First-principles data

* tetragonal CoNi2Fe (I-4m2): DFT (PBEsol) mass density 9.119 g/cm³, mean nearest-neighbour (NN) spacing 2.454 Å, a 3.511 Å, unit-cell edge length c 6.858 Å, mean bond length between the Fe site and its 12 nearest neighbours 2.464 Å
* tetragonal NaLiFe2P2 (P4mm), +1% biaxial strain in the (001) plane: DFT (PBEsol) strain perpendicular to the (001) plane -1.102 %
* trigonal PbSnZnSe3 (P3m1): DFT (PBEsol) (remark: doubtful: it includes the strain energy of another functional's geometry) E_form -0.42 eV per atom
* orthorhombic Si3Ge2Sn (Imm2), -1.2% biaxial strain in the (001) plane: DFT (PBEsol) cell volume per atom 22.7 Å^3/atom
* tetragonal BaPb3Al2Nb2O12 (I4mm): r²SCAN+rVV10 cell volume per atom 12.3 Å^3/atom
* hexagonal gadolinia (P-3m1), -4.5% uniaxial strain along [1-100]: r2SCAN meta-GGA magnetic moment per atom 2.80 μB/atom
* rhombohedral In2GaAlO6 (R3), +0.8% biaxial strain in the (0001) plane: DFT (PBEsol) calculated E_gap 1.81 eV
* Mo6PbS8 (R-3): SevenNet-0 (machine-learned potential) cell volume per atom 19.2 Å^3/atom [lab value: volume = 18.63 Å³/atom (diffraction)]